DFT-HSE06 predicts that tetragonal SrWO4 (temperature: 300) has a HSE06 lattice thermal conductivity along the most conductive direction at 300 K of 2.61 W/m-K, a mean phonon thermal conductivity κph at 300 K for isotopically pure material (Boltzmann transport, HSE06) of 2.61 W/m-K, a relative weight of the four-phonon channel in the scattering of phonons that carry heat, from HSE06-based Boltzmann transport at 300 K of 7.6 %, a HSE06 BTE mean free path Λ50 at 50% thermal conductivity accumulation at 300 K of 15.0 nm, a lattice contribution to the a-axis thermal conductivity at 300 K (HSE06 + BTE) of 2.61 W/m-K and a κL along b at 300 K (BTE, HSE06) of 2.61 W/m-K. In the lab, it shows a thermal conductivity of 3.133 W/(m K) (in the basal plane, 303.15 K, laser flash diffusivity with DSC specific heat).
DFT-HSE06 predicts that beta-MgMoO4 (temperature: 300) has a HSE06 lattice thermal conductivity along the most conductive direction at 300 K of 2.13 W/m-K, a mean phonon thermal conductivity κph at 300 K for isotopically pure material (Boltzmann transport, HSE06) of 1.85 W/m-K, a relative weight of the four-phonon channel in the scattering of phonons that carry heat, from HSE06-based Boltzmann transport at 300 K of 32.0 %, a HSE06 BTE mean free path Λ50 at 50% thermal conductivity accumulation at 300 K of 10.6 nm, a lattice contribution to the a-axis thermal conductivity at 300 K (HSE06 + BTE) of 1.81 W/m-K and a κL along b at 300 K (BTE, HSE06) of 1.69 W/m-K.
DFT-HSE06 predicts that TlPbLaSi3O9 in P-1 (temperature: 300) has a HSE06 lattice thermal conductivity along the most conductive direction at 300 K of 0.87 W/m-K, a mean phonon thermal conductivity κph at 300 K for isotopically pure material (Boltzmann transport, HSE06) of 0.78 W/m-K, a relative weight of the four-phonon channel in the scattering of phonons that carry heat, from HSE06-based Boltzmann transport at 300 K of 17.6 %, a HSE06 BTE mean free path Λ50 at 50% thermal conductivity accumulation at 300 K of 1.7 nm, a lattice contribution to the a-axis thermal conductivity at 300 K (HSE06 + BTE) of 0.85 W/m-K and a κL along b at 300 K (BTE, HSE06) of 0.73 W/m-K.
DFT-HSE06 gives TlBaLaSi3O9 in Cc a HSE06 lattice thermal conductivity along the most conductive direction at 300 K of 0.91 W/m-K.